Calculated properties

At the r2SCAN+D3(BJ)-ATM level, tetragonal Na2SiMoN4 in #82 shows a volume of 13.3 Å³ per atom. At the r2SCAN meta-GGA level, KCrF6 in R-3 (spins parallel) shows a volume of 13.7 Å³ per atom. At the SOGGA11 level, Ge5SSe2Te2 in R-3m (at 4 GPa) shows a volume of 20.9 Å³ per atom. At the Stillinger-Weber (force field) level, Zn5Te2SSe2 in P1 (P1 order with 61% unlike pairs) shows a volume of 24.5 Å³ per atom. In the lab, unstrained Ni2In3 (P-3m1) shows a volume of 17.65 Å³/atom (diffraction). According to SevenNet-0 (machine-learned potential), trigonal Ni2In3 intermetallic in #164 (-0.75% strain applied along the [11-20] axis) has a volume of 18.1 Å³ per atom. According to r2SCAN meta-GGA, monoclinic yttrium scandium nitride (YScN2) in #5 has a volume of 13.1 Å³ per atom. At the DFT (PBEsol) level, orthorhombic Sc2ZrNiCu2Al3 in #38 (+0.75% biaxial strain parallel to (100)) shows a volume of 16.0 Å³ per atom. At the DFT-LDA level, tetragonal PtPdAuGa intermetallic in #99 shows a volume of 14.7 Å³ per atom. At the r2SCAN meta-GGA level, monoclinic nickel sulfide (Ni3S) in #12 shows a volume of 11.7 Å³ per atom. At the PET-OMat-S+D3(BJ) (machine-learned potential) level, monoclinic InBrF in #12 shows a volume of 25.8 Å³ per atom. As measured, unstrained Sr3V2O8 (R-3m) has a volume of 14.10 Å³/atom (diffraction). At the MACE-MPA-0 (machine-learned potential) level, Sr3V2O8 in R-3m (-0.75% uniaxial strain along [1-100]) shows a volume of 14.7 Å³ per atom. At the r2SCAN meta-GGA level, triclinic ordered CuAl0.5Ga0.5S0.5Se1.5 in #1 shows a volume of 20.8 Å³ per atom. At the r2SCAN meta-GGA level, orthorhombic ordered Ba0.5Sr0.5GaF5 in #44 (remark: doubtful) shows a volume of 15.7 Å³ per atom. At the r2SCAN meta-GGA level, cubic YGa12 intermetallic in #225 shows a volume of 22.4 Å³ per atom. According to SevenNet-l3i5 (machine-learned potential), rhombohedral lead mercury zinc selenide (Pb2HgZn2Se5) in #160 has a volume of 30.8 Å³ per atom. At the DFT (PBEsol) level, U2Ni2In in P4/mbm (+0.8% biaxial strain in the (001) plane) shows a volume of 18.2 Å³ per atom. According to SevenNet-l3i5 (machine-learned potential), monoclinic ordered In0.2Ga0.8P0.8Sb0.2 in #8 has a volume of 23.5 Å³ per atom. At the r2SCAN meta-GGA level, orthorhombic ordered NaIn0.5Ga0.5Te2 in #38 shows a volume of 36.1 Å³ per atom. At the r2SCAN meta-GGA level, trigonal Ga2Sc4N3P3 in #156 shows a volume of 18.0 Å³ per atom. At the rVV10 level, rhombohedral Sc2SeTe2 in #166 (+2.4% biaxial strain parallel to (0001)) shows a volume of 29.0 Å³ per atom. According to r2SCAN meta-GGA, Zr8Rh in I4/mmm has a volume of 21.6 Å³ per atom. At the PET-OMat-S (machine-learned potential) level, tetragonal RhPdNi2Sn2 intermetallic in #99 shows a volume of 15.9 Å³ per atom. Experimentally, C6H8N2 (P21/c) at ambient pressure has a volume of 9.10 Å³/atom (20 K, diffraction). At the rVV10 level, monoclinic C6H8N2 in #14 (at p = 3 GPa) shows a volume of 7.5 Å³ per atom. According to HSE06 hybrid DFT, hexagonal YPd2Al3 intermetallic in #191 has a volume of 17.5 Å³ per atom.